Calculated properties

WC run on SrPtSi (space group P213), neutral Pt_i defect, 24 atoms per supercell finished: density of states within about 0.4 eV of the Fermi level = 0.290 states/eV per atom
DFT (PBEsol) run on inverse Heusler Mn2CoAl (remark: doubtful) finished: largest spin moment on one atom = 2.416 μB
HSE06@PBE run on ordered Ba0.75Sr0.25MoO4 (space group P1) finished: calculated widest gap near the Fermi level = 5.794 eV, calculated gap between filled and empty levels = 5.794 eV
DFT (LDA) run on NaLaO2 (space group R-3m) finished: calculated band gap = 3.9 eV
DFT (PBEsol) run on ordered ScIn0.5Ga0.5O3 (space group R3), Cd_Ga defect, site fraction 1/4 finished: lattice constant a = 5.304 Å, lattice constant c = 14.29 Å, mean distance from the doped site to its 6 nearest neighbours = 2.224 Å, change in volume per atom = 2.355 %
DFT (PBE) run on YAuGe (space group P63mc) (remark: doubtful) finished: density of states within about 0.2 eV of the Fermi level = 0.147 states/eV per atom
SevenNet-l3i5 (machine-learned potential) run on Ru2IrCo (space group I4/mmm) finished: shear modulus (Hill average) = 91.56 GPa, Young's modulus (Hill average) = 248.6 GPa, elastic constant C11 = 358.0 GPa, elastic constant C12 = 261.7 GPa, elastic constant C13 = 251.2 GPa, elastic constant C33 = 368.4 GPa
DFT (PBEsol) run on B1 LiCl, neutral Li_i defect, 54 atoms per supercell finished: calculated widest gap near the Fermi level = 6.040 eV, calculated gap between filled and empty levels = 0.000 eV; vs lab value: undoped LiCl (Fm-3m): band gap 9.5 eV (approximate, exciton absorption not clearly separated, optical absorption)
DFT (PBE) run on 2H-MoS2 (space group P63/mmc), In_Mo defect, +1% (0001) epitaxial strain, dopant fraction 1/8 (remark: doubtful) finished: net spin moment of the cell = 0.001 μB, largest spin moment on one atom = 0.000 μB
DFT (r2SCAN) run on NiAl2 (space group Immm) finished: calculated band gap = 0.0 eV
DFT (PBEsol) run on HfWO4 (space group P21), (100) face, 9.8 Å thick finished: calculated band gap = 0.3 eV
DFT (PBE) run on zinc-blende HgTe, (110) face, 7.1 Å thick finished: electron affinity = 4.3 eV; vs lab value: HgTe (F-43m): electron affinity 5.5 eV
PET-OMat-S (machine-learned potential) run on PbCd4Se5 (space group Imm2) finished: energy of formation = -0.6 eV/atom
SCAN run on cubic BaSnO3 (space group Pm-3m), neutral Ba vacancy, 40-atom cell finished: calculated widest gap near the Fermi level = 0.910 eV, calculated gap between filled and empty levels = 0.000 eV; vs lab value: undoped BaSnO3 (perovskite, Pm-3m): band gap 3.0 eV (approximate)
hybrid DFT (HSE06) run on GeTe, (11-20) film, about 8 Å thick, with Sn for the outermost Ge (remark: doubtful: the step to a band edge, which was taken from another method's bands, may not hold here) finished: electron affinity = 3.6 eV
DFT (PBEsol) run on hexagonal WC (space group P-6m2), B substituting for C, under -1.5% of biaxial strain in the (0001) plane, 1 in 18 finished: substitution energy = 0.9 eV
DFT (PBE) run on Si2CGe (space group R3m), neutral C_Ge defect, +0.5% biaxial strain in the (0001) plane of the ordered structure, 28-atom supercell finished: mean outward shift of the defect site's first shell of neighbours = -0.315 Å, largest shift of a host atom = 0.324 Å
r²SCAN+D3(BJ)-ATM+SOC run on ordered Hf0.5Zr0.5SeTe (space group P2/m), two-dimensional (2D) nanosheet, thickness of 2 layers finished: calculated band gap = 0.0 eV
PBE0@PBE run on wolframite InNbO4, (001) face, 5.2 Å thick finished: calculated band gap = 5.2 eV
DFT (PBEsol) run on Mg2Ti3O8 (space group P63mc), neutral V_Mg defect (6-fold site), relative to the pure elements, supercell of 26 atoms finished: defect formation energy = 9.5 eV
rev-vdW-DF2 run on Janus PtSSe, two-dimensional (2D) nanosheet, thickness of 2 layers (remark: doubtful) finished: ionization energy = 5.9 eV
HSEsol run on Al6As4BiSb (space group C222) (remark: doubtful: it includes the strain energy of another functional's geometry) finished: energy of mixing from Al3As2Bi and Al3As2Sb in the I-4m2 structure = 0.573 meV/atom
PBE0@PBE run on Sn4S5Se3 (space group R3m), neutral Se-on-S antisite (site 3 of 3), 24-atom cell finished: calculated widest gap near the Fermi level = 2.052 eV, calculated gap between filled and empty levels = 2.052 eV; vs lab value: undoped SnS1.25Se0.75 (alloy, P-3m1): optical gap 1.71 eV (300 K, piezoreflectance)
HSE06@PBE run on CaLiAs (space group P-62m), (10-10) surface, 12.4 Å film finished: calculated smallest direct gap = 1.392 eV